Calculated properties

perovskite KZnF3 (+3% biaxial strain in the (001) plane, other dimensions held) was studied in GW (G0W0 from r2SCAN), where its calculated lowest direct bandgap equals 9.063 eV.
Within DFT-HSE06, HfFeIrIn in F-43m (+2.4% biaxial strain in the (110) plane) (remark: doubtful) is found to have a calculated lowest direct bandgap of 0.531 eV.
Within DFT-PBEsol, ordered PbS0.5Se0.5 in I41/amd (at 2 GPa) (remark: doubtful: the gap is so narrow that the bands may be crossed or inverted) is found to have a calculated lowest direct bandgap of 0.037 eV. Experimentally, PbS0.5Se0.5 (alloy, Fm-3m) at ambient pressure has a band gap of 0.33 eV (300 K).
wurtzite SiC (+3% shear strain between [1-100] and [0001]) was studied in B3LYP, where its calculated lowest direct bandgap equals 5.770 eV. In experiments on unstrained SiC (3C, F-43m), the smallest direct gap is 6.0 eV (298 K).
Within DFT (LDA), Ba2Cu2Cd2S5 in C2/m (+2% uniaxial strain along [001], other dimensions held) is found to have a calculated lowest direct bandgap of 1.086 eV. In experiments on unstrained Ba2Cu2Cd2S5 (C2/m), the band gap is 2.21 eV (UV-vis diffuse reflectance).
Within HSE06+D3(BJ), 1T-TiS2 in P-3m1 (+2.25% shear strain between [11-20] and [1-100]) (remark: doubtful) is found to have a calculated lowest direct bandgap of 0.908 eV.
post-perovskite MgGeO3 in Cmcm was studied in HLE17, where its calculated lowest direct bandgap equals 3.299 eV. Measurements on MgGeO3 (Pbca) find an optical gap of 5.68 eV (polycrystal, 295 K, diffuse reflectance).
thortveitite (Sc2Si2O7) in C2/m was studied in GW (G0W0 from PBE), where its calculated lowest direct bandgap equals 7.359 eV.
MgCdZnSe3 in Cm was studied in AM05+U, where its calculated lowest direct bandgap equals 1.478 eV.
Tl2O in P-3m1 was studied in DFT-r2SCAN, where its calculated lowest direct bandgap equals 0.942 eV.
Within HISS, InAl4P4Sb in R3m is found to have a calculated lowest direct bandgap of 1.777 eV.
Within DFT-PBEsol, Ca5B3O9F in Cm (+0.75% uniaxial strain along [010]) is found to have a calculated lowest direct bandgap of 4.279 eV.
In3GaSe3S in Cm (at 4 GPa) was studied in DFT (LDA), where its calculated lowest direct bandgap equals 0.486 eV.
CsRbKP in F-43m was studied in r2SCANh, where its calculated lowest direct bandgap equals 2.104 eV.
InTaO4 in Cmmm (+2% uniaxial strain along [100]) was studied in DFT (LDA), where its calculated lowest direct bandgap equals 2.402 eV.
MgHgS2 in R-3m (at 2 GPa) was studied in DD-RSH-CAM, where its calculated lowest direct bandgap equals 3.299 eV.
ZnAlPSe in R3m (+2.4% biaxial strain in the (0001) plane, other dimensions held) was studied in MN15-L, where its calculated lowest direct bandgap equals 2.784 eV.
Ca2HFCl2 in P-4m2 was studied in WC, where its calculated lowest direct bandgap equals 4.244 eV.
Within HISS, Na2MoO2Se2 in C2/c (remark: doubtful: it relaxed to a cell whose proportions differ from the given one's by over 8%) is found to have a calculated lowest direct bandgap of 2.806 eV and a hole effective mass m_h* harmonically averaged over directions of 1.355 m0.
Within DFT (LDA), KBiF4 in P4/mmm is found to have a calculated lowest direct bandgap of 4.612 eV.
Li2BeSnS4 in I-4 (on the lattice of Li2BeSnSe4) was studied in PBEsol+SOC, where its calculated lowest direct bandgap equals 2.224 eV.
Within HISS, FrAu2CuSe2 in C2/m (on the lattice of FrAu2CuS2) is found to have a calculated lowest direct bandgap of 2.778 eV.
Within DFT-HSE06, Ga2O3 in C2/m is found to have a calculated lowest direct bandgap of 3.158 eV. As measured, Ga2O3 (β, C2/m) has a smallest direct gap of 4.9 eV (ARPES).
Within RS-DDH, Cs2KYCl6 in Fm-3m (on the lattice of Cs2KScCl6) is found to have a calculated lowest direct bandgap of 8.477 eV.